First-principles data

HfSiO4 (I41/amd) by PBE0@PBE → computed maximum bandgap in the neighbourhood of the Fermi energy 8.008 eV, computed E$_{LUMO}$ − E$_{HOMO}$ 8.008 eV [expt.: HfSiO4 (amorphous): band gap 6.0 eV]
trigonal ordered In$_{0.5}$Al$_{0.5}$P$_{0.5}$As$_{0.5}$ (No. 156), Ga$_\text{Al}$ (site 1 of 3), 1 out of 9 by HSE06@PBE → computed maximum bandgap in the neighbourhood of the Fermi energy 1.406 eV, computed E$_{LUMO}$ − E$_{HOMO}$ 1.406 eV
monoclinic magnesium metavanadate (MgV$_{2}$O$_{6}$) (No. 12) by HSE06 → computed maximum bandgap in the neighbourhood of the Fermi energy 3.932 eV, computed E$_{LUMO}$ − E$_{HOMO}$ 3.932 eV
willemite-II Si3N4 (I-43d), Bi substituting for Si, 1 in 12 by HSE06+D3(BJ) → computed maximum bandgap in the neighbourhood of the Fermi energy 1.579 eV, computed E$_{LUMO}$ − E$_{HOMO}$ 0.874 eV, total spin magnetic moment of the cell 0.996 μB, max. atomic spin moment m$_{s}$ 0.155 μB [expt.: undoped Si3N4 (amorphous): band gap 5.0 eV (approximate value)]
CuPt-ordered GaAlAs2 (R3m), Se substituting for As (next to 1 Al and 3 Ga), 1 in 14 by PBEsol+D3 → computed maximum bandgap in the neighbourhood of the Fermi energy 0.576 eV, computed E$_{LUMO}$ − E$_{HOMO}$ 0.000 eV
α-PbO2-type titanium dioxide, Ga$_\text{Ti}$, 25% Ga substitution by PBE0 (remark: doubtful) → computed maximum bandgap in the neighbourhood of the Fermi energy 2.158 eV [expt.: TiO2 (Pbcn): optical gap 3.18 eV (nanostructure, roughly, taken as an indirect gap, at an unstated temperature, by EELS and diffuse reflectance, on a nanocrystalline powder)]
Al4Sb3P (P-43m), neutral Sb interstitial, 32-atom cell by LAK → computed maximum bandgap in the neighbourhood of the Fermi energy 0.448 eV, computed E$_{LUMO}$ − E$_{HOMO}$ 0.158 eV
rhombohedral PdCaBr$_{6}$ (No. 148), Ir$_\text{Pd}$, 1 out of 4 by r2SCAN → computed maximum bandgap in the neighbourhood of the Fermi energy 0.353 eV, computed E$_{LUMO}$ − E$_{HOMO}$ 0.167 eV
trigonal Ga$_{6}$P$_{5}$As (No. 156), neutral O$_\text{i}$, 36-atom supercell by r2SCAN → computed maximum bandgap in the neighbourhood of the Fermi energy 1.142 eV, computed E$_{LUMO}$ − E$_{HOMO}$ 1.142 eV
rhombohedral ordered In$_{0.5}$Ga$_{0.5}$S$_{0.5}$Se$_{0.5}$ (No. 160), Zn$_\text{In}$, 1 out of 7 by LDA → computed maximum bandgap in the neighbourhood of the Fermi energy 0.363 eV, computed E$_{LUMO}$ − E$_{HOMO}$ 0.000 eV
trigonal ordered Mg$_{0.5}$Hg$_{0.5}$Se$_{0.5}$Te$_{0.5}$ (No. 156), Al$_\text{Mg}$, 11.1% Al substitution by r2SCAN → computed maximum bandgap in the neighbourhood of the Fermi energy 0.247 eV, computed E$_{LUMO}$ − E$_{HOMO}$ 0.000 eV
trigonal ordered W$_{0.75}$Mo$_{0.25}$S$_{0.5}$Se$_{1.5}$ (No. 156) by PBEsol → computed maximum bandgap in the neighbourhood of the Fermi energy 0.590 eV, computed E$_{LUMO}$ − E$_{HOMO}$ 0.590 eV